First-principles data

K2PdC2 (space group P-3m1) was studied in GGA-PBEsol, where its bulk modulus equals 38 GPa. zirconium carbide (ZrC) (space group Fm-3m) (fixed ZrN cell) was studied in SevenNet-0 (machine-learned potential), where its bulk modulus equals 326 GPa. In the lab, unstrained ZrC (Fm-3m) shows a bulk modulus of 223.1 GPa. SrAl2PbO6 (space group P4/mmm) was studied in MACE-MPA-0 (machine-learned potential), where its bulk modulus equals 129 GPa. Within PET-OMat-S (machine-learned potential), B3 magnesium oxide (fixed ZnO cell) is found to have a bulk modulus of 109 GPa. When unstrained MgO (Fm-3m) is measured, the bulk modulus is 164 GPa. Within GGA-PBE, strontium tungstate (SrWO4) (space group I4_1/amd) is found to have a bulk modulus of 59 GPa. Experimentally, SrWO4 (scheelite, I41/a) has a bulk modulus of 63 GPa (powder, ADXRD in diamond-anvil cell). LiPd2Sb (space group Fm-3m) was studied in rev-vdW-DF2, where its bulk modulus equals 104 GPa. Within GGA-PBE, ordered Sn0.5Ge0.5 (space group P3m1) is found to have a bulk modulus of 45 GPa. ordered Ba0.5Ca0.5SnO3 (space group Fm-3m) was studied in rigid-ion Morse (force field), where its bulk modulus equals 156 GPa. HfNF (space group F-43m) was studied in PET-MAD-S 1.6+D3(BJ) (machine-learned potential), where its bulk modulus equals 234 GPa. Within PET-OMat-S (machine-learned potential), YTiS3 (space group Pm-3m) is found to have a bulk modulus of 93 GPa. Within GGA-PBEsol, K3TiF7 (space group P4/mbm) is found to have a bulk modulus of 34 GPa. cubic barium stannate (space group Pm-3m) (optimization started from an orthorhombic Pmmm cell) was studied in GGA-PBEsol, where its bulk modulus equals 150 GPa. When BaSnO3 (Pm-3m) is measured, the bulk modulus is 145.87 GPa (cubic, ceramic, 298 K, about 95% dense, derived from measured E and G).